Simulation summary

cubic CdTm (space group Pm-3m) / r²SCAN / largest spin moment on one atom: 1.460 μB
tetragonal F6Rb3Ru (space group I4/mmm) / PBEsol / largest spin moment on one atom: 0.824 μB
orthorhombic sodium cobalt oxide (NaCoO2) (space group Pmmn) / LDA+U (remark: doubtful) / largest spin moment on one atom: 1.863 μB
Cu5MnO4 (space group Aea2) / PBE+U / largest spin moment on one atom: 4.520 μB
tetragonal InNi2Sc2 (space group P4/mbm) / PBE / largest spin moment on one atom: 0.000 μB
Bi2MnTe4, 2D slab / LDA+U / largest spin moment on one atom: 4.452 μB
hexagonal manganese selenide (MnSe) (space group P6_3/mmc) / SCAN (remark: not the ground state; doubtful: it relaxed to a cell whose proportions differ from the given one's by over 8%) / largest spin moment on one atom: 4.495 μB
tetragonal ClMgPV (space group P4/mmm) / LDA (VWN) / largest spin moment on one atom: 2.410 μB
tetragonal AlFeLa2O6 (space group P4/mmm) / PBEsol (remark: doubtful) / largest spin moment on one atom: 2.068 μB
CuAlCr4S8 (space group F-43m), +1% biaxial strain in the (111) plane / PBEsol / largest spin moment on one atom: 2.735 μB [experimental value: unstrained CuAlCr4S8 (F-43m): ordered moment = 2.2 μB (for Cr, 2 K, powder neutron diffraction)]
monoclinic Nb2O8TiV (space group Cm), -2.4% (001) biaxial strain / HSE06 / largest spin moment on one atom: 1.388 μB
orthorhombic La2NiO4 (space group Fmmm), -1.2% (110) biaxial strain / PBEsol / largest spin moment on one atom: 1.161 μB / energy relative to the unstrained cell: 2.932 meV/atom / mean in-plane stress, positive in tension: -2.896 GPa [experimental value: unstrained La2NiO4 (phase not stated): ordered moment = 1.68 μB (for Ni, neutron diffraction)]
tetragonal BaMn2Sb2 (space group I4/mmm) / r²SCAN / largest spin moment on one atom: 3.937 μB [experimental value: ordered moment = 3.83 μB (for Mn, at 6 K, by neutron diffraction, on a single crystal)]
K2NiVF7 (space group Imma) / r²SCAN / largest spin moment on one atom: 1.870 μB
monoclinic Na8Ni5O10 (space group Cm) / r²SCAN / largest spin moment on one atom: 0.520 μB
monoclinic Hf2NbO8Ti (space group P2) / PBEsol / largest spin moment on one atom: 0.413 μB
orthorhombic AlBi2FeO6 (space group Pmm2), +2% (001) biaxial strain / revPBE (remark: not the ground state) / largest spin moment on one atom: 3.446 μB
orthorhombic Au5Cs2Ni2Rb (space group Amm2) / PBE / largest spin moment on one atom: 0.320 μB
rhombohedral F8Li2Mn3 (space group R-3m) / LDA / largest spin moment on one atom: 4.418 μB
LiCoF4 (space group P21/c), -3% uniaxial strain along [100] / PBE0 (remark: not the ground state) / largest spin moment on one atom: 3.168 μB [experimental value: unstrained LiCoF4 (P21/c): ordered moment = 3.62 μB (for Co, 2 K, neutron powder diffraction)]
orthorhombic LiNiO4Si (space group Imma) / r²SCAN / largest spin moment on one atom: 0.900 μB
Ce2YScO6 (space group P3m1) / PBE / largest spin moment on one atom: 0.832 μB
Ti4Cu5Ni (space group P4/mmm) / optB88-vdW (remark: doubtful) / largest spin moment on one atom: 0.561 μB
hexagonal Li2MoO4Ti (space group P-6m2), at the lattice parameters of Li2HfMoO4 / PBEsol (remark: doubtful) / largest spin moment on one atom: 0.293 μB